DFT results

crystal, symmetry, system, experiment, method, remark, result
Hf3ZrO8, P1, +3% shear strain between [010] and [001], -, PBEsol, -, strain energy 3.209 meV/atom; τ_shear 2.996 GPa
B2 Fe1 Mn1, P21/m, "(001) biaxial strain, ε = -0.5%", -, PBE, -, density of states within about 0.2 eV of the Fermi energy 0.449 states/eV per atom; spin polarization near the Fermi level -56.80 %; highest spin moment of any atom 1.831 Bohr magnetons
VSnSe4, -, "sheet, +2% uniaxial strain along a shortest lattice vector", -, PBEsol, -, computed E_gap 0.00 eV
cubic perovskite BaSnO3, -, [001] axis strained uniaxially by -0.5%, -, r²SCAN, doubtful, hole effective mass (harmonic mean over directions) 1.031 m0
C3 Nb1 Ta2, P-6, -, -, revPBE, without LO-TO splitting, highest phonon wavenumber at q = 0 (without LO–TO splitting) 772 1/cm
Pt1 Rb2 Si2, P-3m1, -, -, PBE, -, Voigt–Reuss–Hill shear modulus 8.25 GPa; Young's modulus E in the Hill approximation 21.88 GPa; elastic constant C11 17.48 GPa; elastic constant C12 11.04 GPa; elastic constant C13 1.65 GPa; elastic constant C33 192.8 GPa
rock-salt CsF, Fm-3m, -, volume = 27.11 Å³/atom (diffraction), WC, -, mean atomic volume 26.4 Å3/atom
InY2AlN4, P3m1, -1% biaxial strain in the (0001) plane, -, CHGNet 0.3.0 (machine-learned potential), -, mean atomic volume 15.8 Å3/atom
Ga6 S1 Se3 Te2, Cm, -, -, r²SCAN+D3(BJ), -, mass density 4.949 g/cm3; average nearest-neighbor distance ⟨d_NN⟩ 2.450 Å; lattice parameter along the a axis 19.64 Å; b-axis lattice constant 3.838 Å; cell length c 9.527 Å; angle β between the conventional lattice vectors a and c 118.3 °
B1 La1 O6 Sc2, R32, -, -, HSE06, -, computed E_gap 4.99 eV
Li1 Na1 Nb1 O6 Ta1, R3, -, -, PBEsol, -, hole effective mass (harmonic mean over directions) 2.307 m0; Voigt–Reuss–Hill shear modulus 65.83 GPa; Young's modulus E in the Hill approximation 163.8 GPa; elastic constant C11 199.9 GPa; elastic constant C12 47.80 GPa
Cr1 Cu1 K4 S4, I222, "(001) biaxial strain, ε = +1%", -, LDA, -, density of states within about 0.2 eV of the Fermi energy 0.503 states/eV per atom; spin polarization near the Fermi level 100 %; highest spin moment of any atom 2.966 Bohr magnetons; strain energy 0.966 meV/atom; mean in-plane stress (negative in compression) 0.532 GPa
Ge1 Nb1 Si1 Ta1, Pmmm, -, -, PET-MAD-S 1.6 (machine-learned potential), -, softest optical mode frequency at q = 0 (negative if unstable) -90.02 1/cm
Al1 Co1 Pt1 Ti1, P4mm, lattice parameters set to TiRuPtAl values, -, PBEsol, -, mean ρ_0 × λ over crystal directions 11.12 10⁻¹⁶ Ω m²; product of resistivity and electron mean free path in the ab plane 9.182 10⁻¹⁶ Ω m²
Bi1 Cs2 S6 Ta1, Fm-3m, -, -, PBE, -, mean atomic volume 28.7 Å3/atom
C2 N3 Ti5, R-3m, "(0001) biaxial strain, ε = -2%", -, MACE-MPA-0 (machine-learned potential), -, mean atomic volume 9.6 Å3/atom